In the lab, MgTi2O5 (Cmcm) shows a band gap of 3.6 eV (298 K). With r2SCAN+D4, we obtain for karrooite (magnesium dititanate) in Cmcm a computed bandgap energy of 3.28 eV.

With r2SCAN0, we obtain for cubic rubidium tetrahydridoborate in F-43m a computed bandgap energy of 8.29 eV.

With GGA-PBE, we obtain for KSbSe2 in P-1 a computed bandgap energy of 1.14 eV.

Experiment gives PdTe2 (P-3m1) a band gap of 0 eV (C6, a metal, no gap). Calculations on merenskyite (palladium ditelluride) (after r2SCAN+rVV10 structural relaxation) with PBEsol-1/2 yield a computed bandgap energy of 0.00 eV.

Calculations on NaBa4Sb3O12 in Im-3m with HSE yield a computed bandgap energy of 3.70 eV.

In the lab, Ga2O3 (C2/m) shows a band gap of 4.9 eV (monoclinic). Calculations on monoclinic gallium sesquioxide with HSE06+D3 yield a computed bandgap energy of 4.34 eV.

As measured, InBa2SbSe5 (Cmc21) has a band gap of 1.92 eV (powder). Calculations on InBa2SbSe5 in Cmc2_1 with BEEF-vdW yield a computed bandgap energy of 0.84 eV.

In experiments on ZnMoO4 (P-1), the optical gap is 3.96 eV (roughly, as the cut-off of a 2 mm thickness, at an unstated temperature, by optical transmission, on a single crystal). Calculations on triclinic zinc molybdenum oxide with PBE0 yield a computed bandgap energy of 6.08 eV.

Measurements on MnPS3 (C2/m) find an optical gap of 3.0 eV (monoclinic). Calculations on MnPS3 in C2/m with PBE0 yield a computed bandgap energy of 3.92 eV.

In experiments on Cs2ZnGe3Te8 (P212121), the band gap is 1.07 eV (orthorhombic). Calculations on Cs2ZnGe3Te8 in P212121 with r²SCAN yield a computed bandgap energy of 0.78 eV.

Calculations on K3GdF6 in P21/c with B3LYP yield a computed bandgap energy of 8.32 eV.

In the lab, HgTlCl3 (Pnma) shows a band gap of 2.74 eV (single crystal, 292 K, optical absorption edge). With G₀W₀@HSE06, we obtain for HgTlCl3 in Pnma (after r2SCAN+rVV10 structural relaxation) a computed bandgap energy of 4.62 eV.